Calculated properties

r²SCAN+U run on barium manganese fluoride (BaMnF4) [Cmc2_1] finished: V/N = 15.9 Å^3/atom; vs measured: volume = 15.93 Å³/atom (255 K, diffraction)
r2SCAN run on lithium scandium sulfide (LiSc3S4) [Cmmm] finished: V/N = 17.6 Å^3/atom